Calculations on KAuCl3 in I4/mmm with hybrid DFT (HSE06) yield a calculated bandgap energy of 0.58 eV. With hybrid DFT (HSE06), we obtain for Ni3UO6 in No. 12 a calculated bandgap energy of 2.67 eV. In experiments on MnSe (NaCl type, Fm-3m), the band gap is 2.5 eV. Calculations on MnSe in No. 164 with hybrid DFT (HSE06) yield a calculated bandgap energy of 2.77 eV. Calculations on HfCo in No. 62 with DFT (r2SCAN) yield a calculated bandgap energy of 0.00 eV. With hybrid DFT (HSE06), we obtain for CuBeBSe3 in No. 21 (no spin) a calculated bandgap energy of 2.08 eV. With DFT (r2SCAN), we obtain for KNb2O5 in P21/m a calculated bandgap energy of 0.00 eV. With r2SCAN+U, we obtain for Cd3FeO5 in P1 a calculated bandgap energy of 0.48 eV. With DFT (r2SCAN), we obtain for AuTcCl6 in No. 2 a calculated bandgap energy of 0.49 eV. With DFT (r2SCAN), we obtain for Cs3InH6 in No. 166 a calculated bandgap energy of 2.21 eV. Calculations on ZrCu4P3 in No. 166 with DFT (r2SCAN) yield a calculated bandgap energy of 0.00 eV. Calculations on Sr2Sc6O3 in No. 139 with DFT (r2SCAN) yield a calculated bandgap energy of 0.00 eV. Calculations on Ti2Ni2InSb in No. 160 with DFT (r2SCAN) yield a calculated bandgap energy of 0.49 eV. With HSEsol, we obtain for Cs2GeI2Cl2 in No. 42 a calculated bandgap energy of 2.94 eV. With hybrid DFT (HSE06), we obtain for NaLiGeO3 in P21 a calculated bandgap energy of 5.29 eV. With r2SCAN+rVV10, we obtain for MoO2F2 in No. 42 a calculated bandgap energy of 3.38 eV. With r2SCAN+rVV10, we obtain for PaO2I in No. 63 a calculated bandgap energy of 1.73 eV. Calculations on KBe2F5 in No. 80 with hybrid DFT (HSE06) yield a calculated bandgap energy of 9.29 eV. With DFT-PBE, we obtain for Ni7Cu2Al5 in R-3m a calculated bandgap energy of 0.00 eV. Calculations on LiPbCuO4 in No. 74 with hybrid DFT (HSE06) yield a calculated bandgap energy of 1.63 eV. Calculations on Na2Be2Si3O9 in Pnma with DD-r2SCANH yield a calculated bandgap energy of 9.08 eV. Calculations on RbAuS in No. 11 with hybrid DFT (HSE06) yield a calculated bandgap energy of 2.96 eV. Calculations on CsAlSiS4 in No. 82 with DD-RSH-CAM with spin-orbit coupling yield a calculated bandgap energy of 6.13 eV. With HSE06+D3, we obtain for CaThN2 in No. 141 a calculated bandgap energy of 1.73 eV. Calculations on MgCl2·H2O in No. 4 with DFT (r2SCAN) yield a calculated bandgap energy of 6.14 eV. Calculations on ordered Cs0.5Rb1.5O in No. 166 with hybrid DFT (HSE06) yield a calculated bandgap energy of 1.50 eV. With DFT (r2SCAN), we obtain for Ba2NiOsO6 in No. 186 a calculated bandgap energy of 0.00 eV. Calculations on BaAg2TiSe4 in No. 28 with hybrid DFT (HSE06) yield a calculated bandgap energy of 1.61 eV. Calculations on MnTcO4 in No. 65 with DFT (r2SCAN) yield a calculated bandgap energy of 0.22 eV. Experiment gives KClO3 (P21/m) a band gap of 8.0 eV (reflection and photoemission yield spectra). Calculations on monoclinic KClO3 in No. 11 with DFT (r2SCAN) yield a calculated bandgap energy of 5.95 eV. With hybrid DFT (HSE06), we obtain for NaBaI3 in No. 63 a calculated bandgap energy of 4.28 eV. In the lab, SnWO4 (β (cubic), P213) shows a band gap of 2.7 eV (direct, approximate). With DD-r2SCANH with spin-orbit coupling, we obtain for SnWO4 in No. 5 a calculated bandgap energy of 3.23 eV. Calculations on Cs2CuAuS2 in C2/m with hybrid DFT (HSE06) yield a calculated bandgap energy of 2.63 eV.